Calculated properties

At the DFT (PBE) level, the (010) surface plane of NbTiGe$_2$ (Cmmm) (4.8 Å film) shows a density of states within about 0.2 eV of the Fermi level of 0.707 states/eV per atom. According to PET-OMAD-S (machine-learned potential), ordered Hf$_{0.25}$Zr$_{0.25}$Ti$_{0.5}$GeSi (C222) has a shear modulus (Hill average) of 86.99 GPa, a Young's modulus (Hill average) of 211.0 GPa, a highest zone-centre vibration of the computed cell of 374.3 cm⁻¹, an energy of mixing from ZrTiGe2Si2 and HfTiGe2Si2 in the F222 structure of -0.257 meV/atom, a Poisson's ratio (Hill average) of 0.213 and a longitudinal speed of sound in a polycrystal of 5.947 km/s. According to DFT (PBEsol), a Ti-for-vanadium substitution (Ti$_\text{V}$) in VMoB$_4$ (Pmmm) (1 in 4) has a substitution energy of -1.22 eV. At the DFT (PBE) level, the (11-20) surface plane of ordered PbTe$_{0.5}$S$_{0.5}$ (R-3m) (4.4 Å film) shows an electron affinity of 3.32 eV. At the DFT (PBEsol) level, InGa$_2$As$_3$ (P3m1) shows a lattice constant a of 4.114 Å, a lattice constant c of 10.11 Å, a density of 5.369 g/cm³, a mean distance to the nearest neighbour of 2.487 Å and a shortest distance between two atoms of 2.457 Å. At the DFT (PBE) level, the (110) surface plane of TaNbW$_3$ (I4mm) (6.8 Å film) shows a work function of 4.72 eV. At the PBE+D3(BJ) level, a free-standing 2D crystal of ordered ScSbS$_{1.5}$Te$_{1.5}$ (Cm) (1 layer) shows a cleavage energy of 0.38 J/m2. According to r2SCAN meta-GGA, In substituting for Zn (site 3 of 3) in CdZn5 (P-6m2) (1 in 20) has a density of states within about 0.4 eV of the Fermi level of 0.280 states/eV per atom. At the DFT (PBEsol) level, neutral H in an interstitial position (H$_\text{i}$) in YSc$_4$N$_5$ (R-3m) (30-atom cell, from the pure elements) (remark: doubtful) shows a formation energy of 0.58 eV. At the DFT (PBEsol) level, the (110) surface plane of rock-salt lead selenide (8.7 Å film) shows a theoretical band gap of 1.02 eV. Measurements on bulk PbSe (cubic, Fm-3m) find a band gap of 0.27 eV (300 K). According to DFT (PBE), the (10-10) surface of K3BrI2 (P-3m1) (17.2 Å film) has a theoretical smallest direct gap of 3.172 eV. At the r2SCAN+rVV10 level, ferroelectric lithium niobate (R3c) shows a volume of 10.5 Å³/atom. Measurements on it find a volume of 10.55 Å³/atom (diffraction). According to PBE+D3(BJ), Ta2PdSe6 (C2/m) has a lattice constant a of 12.27 Å, a lattice constant b of 3.354 Å, a lattice constant c of 10.34 Å, a density of 8.155 g/cm³, a mean distance to the nearest neighbour of 2.533 Å and a β of the conventional cell of 115.6 °. Measurements on it find a = 12.418, b = 3.369, c = 10.395 Å (layered monoclinic, single crystal, 100 K, synchrotron single-crystal XRD, on the paper's own axes). According to DFT (PBE), a neutral vacancy on the S sublattice (VS) (next to 3 Ga) in a sheet of ordered In$_{0.5}$Ga$_{0.5}$S (36-atom cell, from the pure elements) has a formation energy of 2.98 eV. According to PBE+D3(BJ), a free-standing 2D crystal of FeNbTe$_3$ (P2$_1$/m) (2 layers) has a magnetic moment of 0.38 μB/atom. According to DFT-LDA, a Sb-for-S substitution (Sb$_\text{S}$) (site 6 of 8) in W$_2$MoVS$_8$ (P3m1) (12.5% Sb) has a density of states within about 0.4 eV of the Fermi level of 0.326 states/eV per atom, a spin polarisation near the Fermi level of -1.56 %, a net spin moment of the cell of 0.129 μB and a largest spin moment on one atom of 0.104 μB. At the TASK level, a neutral Mo interstitial in WMo3Te8 (Pmm2) (24-atom cell) shows a theoretical widest gap near the Fermi level of 0.289 eV and a theoretical gap between filled and empty levels of 0.086 eV. According to DFT (PBEsol), an O-for-S substitution (OS) (next to 6 W) in TiWCS (P-6m2) (1 in 8) has a density of states within about 0.4 eV of the Fermi level of 0.431 states/eV per atom. At the PW91 level, the (001) surface plane of cesium triiodide (Pnma) (10.5 Å film) shows an electron affinity of 4.25 eV. According to DFT (PBEsol), YSc$_2$N$_3$ (I4/mmm) has a volume of 12.3 Å³/atom. At the optB88-vdW level, neutral antisite Cu on the Se sublattice (CuSe) in BaCu$_2$Se$_2$ (I4/mmm) (25-atom cell, from the pure elements) shows a formation energy of 2.74 eV. At the r2SCAN meta-GGA level, a neutral vacancy on the Mo sublattice (VMo) (next to 2 Mo, 1 S and 5 Te) in a sheet of ordered MoS$_{0.25}$Se$_{0.25}$Te$_{1.5}$ (24-atom cell) shows a density of states within about 0.4 eV of the Fermi level of 0.347 states/eV per atom. At the rev-vdW-DF2 level, ScGe$_2$SbSe$_5$ (P3m1) shows a volume of 24.1 Å³/atom. According to DFT (PBE), the (001) surface plane of ordered W$_{0.5}$Mo$_{0.5}$ (Pmmm) (15.6 Å film) has a density of states within about 0.2 eV of the Fermi level of 0.652 states/eV per atom. According to PET-OMat-S (machine-learned potential), the (010) surface plane of ordered Ga$_{0.75}$Al$_{0.25}$As (Cm) (8.1 Å film) has a surface energy of 0.52 J/m2. According to DFT (PBEsol), a (111)-oriented film of CuNi$_3$ (about 8 Å thick, with Pt for the outermost Cu) has a work function of 5.43 eV. According to HSE03, the (100) surface plane of tetragonal zirconia (7.2 Å film) (remark: doubtful: the cells may differ in a second way, such as a distortion that only some of them made, so their differences needn't come from the stated change) has a theoretical smallest direct gap of 4.893 eV. When ZrO2 (tetragonal, P42/nmc) is measured, the smallest direct gap is 5.87 eV (film, nanostructure, 5 nm layers in Al2O3 nanolaminate, Al2O3 absorption subtracted, optical transmission and reflection). At the PET-MAD-S 1.6 (machine-learned potential) level, the (010) surface plane of α-PbO2-type tin dioxide (8.7 Å film) shows a surface energy of 1.60 J/m2. According to DFT (PBEsol), the (110) surface plane of Ni$_2$Au$_3$Al$_3$ (P4mm) (6.9 Å film) has a surface energy of 1.08 J/m2. According to DFT (PBE), MoRuN$_2$ (P6$_3$/mmc) has a density of states within about 0.2 eV of the Fermi level of 0.762 states/eV per atom. According to r2SCAN+D4, a sheet of Hg2AsI (R3m) (2 layers) has a cleavage energy of 0.26 J/m2. At the PBE+D3(BJ) level, a P-for-Te substitution (PTe) in ordered SnS$_{1.5}$Te$_{0.5}$ (P3m1) (1 in 4) shows a lattice constant a of 3.703 Å, a lattice constant c of 12.23 Å, a mean distance from the doped site to its 3 nearest neighbours of 2.566 Å and a change in volume per atom of -1.326 %.